Simulation summary

compound	space group	case	theory	remark	result	lab value
tetragonal barium titanium oxide	P4mm	-	r2SCAN+D3(BJ)	-	mean atomic volume 12.8 Å³ per atom	volume = 12.81 Å³/atom (298 K, diffraction)
Ta3Nb3Pt2	Pmm2	-	r2SCAN meta-GGA	doubtful	bulk resistivity at room temperature 240.2 μΩ cm	-
ordered Hg0.25Mg0.75Se0.75Te0.25	P3m1	-	r2SCAN+rVV10	-	conduction-band effective mass 0.14 m_e	-
ordered SrZr0.5Ti0.5O3	C2/m	-	DFT (PBEsol)	without LO-TO splitting	highest phonon wavenumber at q = 0 (without LO–TO splitting) 805 cm-1	-
Ti2SiGe	P2/m	-	PET-OMAD-S (machine-learned potential)	-	modulus of rigidity (Hill average) 39.17 GPa; polycrystalline Young's modulus (Hill) 106.5 GPa; Poisson's ratio (Voigt–Reuss–Hill average) 0.359; speed of sound (longitudinal, polycrystalline) 5.684 km s⁻¹; transverse sound velocity v_t of the polycrystalline aggregate 2.666 km s⁻¹; Debye temperature (elastic) 363.9 K	-
ordered Mg0.2Cd0.8S0.2Se0.8	Imm2	-	r2SCAN meta-GGA	-	mean atomic volume 27.6 Å³ per atom	-
AlAuNb	P63/mmc	-	MACE-MPA-0 (machine-learned potential)	-	B_0 149 GPa	-
CoPtCu	Imm2	-	DFT (PBEsol)	-	formation energy per atom -0.02 eV/atom	-
Mo3Nb2Ru4	P-3m1	-	r2SCAN+SOC	-	density of states N(E) averaged over approximately E_F ± 0.2 eV 0.936 states/eV per atom	-
AlBeGaTe4	I-4	under biaxial strain of -0.8% in the (001) plane	DFT (PBEsol)	-	strain energy 0.906 meV per atom; average in-plane stress (σ_xx + σ_yy)/2 (tensile > 0) -0.564 GPa	-
Ag2LiNbS4	P-42m	-	DFT (PBEsol)	-	ε(0) 5.0	-
PtZn2	P-3m1	keeping the PtAu2 lattice	r2SCAN+rVV10+SOC	-	density of states N(E) averaged over approximately E_F ± 0.2 eV 0.452 states/eV per atom; average electron speed at the Fermi level 7.464 10⁵ m/s	-
CuPd2Pt3	P-3m1	-	OFR2	-	formation energy per atom -0.07 eV/atom	-
Li2Na2O4Ti	C2/m	-	DFT (PBEsol)	-	lowest ω_opt(Γ) (< 0 if imaginary) -127.6 cm-1; mean clamped-ion dielectric constant 3.746; orientationally averaged refractive index in the long-wavelength limit 1.935	-
ordered PbSe0.5S0.5	C2/m	-	r2SCAN meta-GGA	-	theoretical energy gap 0.68 eV	PbSe0.5S0.5 (alloy, Fm-3m): band gap = 0.33 eV (300 K)
CdPb4S3Se2	I4mm	under biaxial strain of +0.75% in the (110) plane	HSE06 hybrid DFT	-	theoretical E_g^dir 1.131 eV; strain energy 0.996 meV per atom; average in-plane stress (σ_xx + σ_yy)/2 (tensile > 0) 0.794 GPa	-